First-principles data

HfFe6Ga6 (space group Immm), -1.5% biaxial strain in the (001) plane | LDA | density of states within about 0.4 eV of the Fermi level: 0.698 states/eV per atom | spin polarisation near the Fermi level: -28.00 % | largest spin moment on one atom: 1.545 μB | energy relative to the unstrained cell: 6.907 meV/atom | mean in-plane stress, positive in tension: -5.767 GPa
SiGe (space group P3m1), -1% uniaxial strain along [1-100] | PET-OMAD-S (machine-learned potential) | energy relative to the unstrained cell: 0.734 meV/atom | uniaxial stress, positive in tension: -1.155 GPa
rock-salt TiC (space group Fm-3m) | r2SCAN | volume: 10.2 Å³/atom; vs lab value: volume = 10.13 Å³/atom (diffraction)
InBa2SbO6 (space group #148), in the unit cell of Ba2BiSbO6 | HSE06@PBE | calculated smallest direct gap: 1.208 eV
Ni4GeSi3 (space group Pm) | PBEsol | density of states within about 0.2 eV of the Fermi level: 0.300 states/eV per atom
α-FeBiO3, ε_biax = +2.4% in the (0001) plane | PBEsol | strain normal to the (0001) plane: -1.889 %
AlGaIn2N4 (space group #156) | PBE | hole mass (harmonic mean over directions): 0.259 m_e
Ruddlesden-Popper TiSr2O4, ε_biax = -1% in the (110) plane | PBE | static permittivity: 92.0; vs lab value: unstrained TiSr2O4 (tetragonal Ruddlesden-Popper n=1, I4/mmm): static permittivity = 39.41 (ceramic, Hakki-Coleman dielectric resonator)